First-principles data

Y5In2Si2 (No. 64) by r2SCAN meta-GGA -> imaginary dielectric function ε2 (interband only) at 3 eV 11, imaginary dielectric function ε2 (interband only) at 5 eV 7.5
LiCd2AlTe4 (I-4) by r2SCAN+rVV10 -> E_above_hull 2 meV per atom, atomization energy per atom 2.92 eV/atom, crystal density 5.02 g/cm³, formation energy E_f calculated with spin–orbit coupling (SOC) -0.661 eV/atom
CaWB4 (No. 55) by r2SCAN meta-GGA -> small-sphere absorption in water over the 400–700 nm range 11 μm²/μm³, small-sphere absorption in water over the 700–1350 nm range 4.0 μm²/μm³
PuOsB4 (No. 55) by r2SCAN meta-GGA -> Pu 6d PDOS at EF (states/eV/Pu atom) 0.12, Pu 5f PDOS at EF (states/eV/Pu atom) 1.24, Os 5d PDOS at EF (states/eV/Os atom) 0.23, B 2p PDOS at EF (states/eV/B atom) 0.052
ZrPt6Cd (No. 123) by r2SCAN meta-GGA -> E_f -0.73 eV/atom
Ba2Cu3O4I2 (No. 139) by r2SCAN meta-GGA -> volume 22.6 Å³/atom
RbAu4In6 (No. 187) by r2SCAN meta-GGA -> average Rb Bader charge 0.73 e, average Au Bader charge -0.92 e, average In Bader charge 0.49 e
Hf2Ti4Ga3N3 (No. 15) by r2SCAN meta-GGA -> DOS at EF with SOC 0.37 per eV per atom
Fe6Ge2P (No. 189) by r2SCAN meta-GGA -> density of states at the Fermi energy 0.50 per eV per atom
FeVO4 (iron(III) vanadate) (No. 74) by r2SCAN+U -> volume 10.5 Å³/atom [observed: FeVO4 (Cmcm): volume = 11.86 Å³/atom (diffraction)]
ordered Ba1.5Sr0.5Sn (No. 72) by r2SCAN meta-GGA -> me* (DOS) 0.22 m_e, effective density of states at the conduction band edge at room temperature 2.7e+18 per cm³, E_CB2 − E_CB1 0.15 eV, hole effective mass 0.40 m_e, valence-band density-of-states effective mass 0.59 m_e, valence-band effective DOS at room temperature 1.1e+19 per cm³
V3Rh2Ir3 (Immm) by r2SCAN meta-GGA -> saturation magnetisation μ_0M_s 0.16 T, DOS spin polarization at EF 1 %
SnGe2Te4 (No. 12) by r2SCAN+rVV10 -> DOS at EF with SOC 0.38 per eV per atom
BaIn2As2 (No. 166) by r2SCAN+rVV10 -> shear modulus G 30.0 GPa, Young's modulus (Y) 74.8 GPa, Poisson's coefficient ν 0.25, crystal density 5.75 g/cm³, bulk modulus of elasticity 49.7 GPa, elastic anisotropy (universal index) 0.98
C4H3AgN2O (No. 14) by r2SCAN+rVV10 -> occupation n_2p per N atom 3.5, band center ε_2p − E_VBM of occupied N states -4.81 eV, occupation n_1s per H atom 0.6, band center ε_1s − E_VBM of occupied H states -6.50 eV
Mg2Sn3O8 (C2/m) by r2SCAN meta-GGA -> hole effective mass along [101] 1.1 m_e, hole mass along the b-axis 7.9 m_e, mh* (20° from c) 34 m_e